Computed values

| Compound | Symmetry | System | Theory | net magnetization [μB per atom] | lab value |
|---|---|---|---|---|---|
| Lu6Ni8Zn15 | Fm-3m | - | PBE | 0.00 | - |
| L12 Fe3Ge | - | - | r2SCAN | 1.89 | saturation moment per atom = 1.65 μB (cubic) |
| LaCrGe3 | P63/mmc | uniaxially strained by +3% along [11-20], zero transverse strain | PBE | 0.27 | unstrained LaCrGe3 (hexagonal, P63/mmc): saturation moment per atom = 0.25 μB |
| V3Co2NiSi3 | P3m1 | ε_[1-100] = +1.6%, uniaxial | PBE | 0.10 | - |
| TiCu3O4 | P2/m | - | r2SCAN | 0.12 | - |
| MnFe5Se6 | P-3m1 | - | r2SCAN | 0.79 | - |
| CsCrP2Te7 | C2 | +1% uniaxial strain along [100] | PBE | 0.27 | - |
| Bi2RuFeO6 | C2/m | - | LDA (VWN) | 0.45 | - |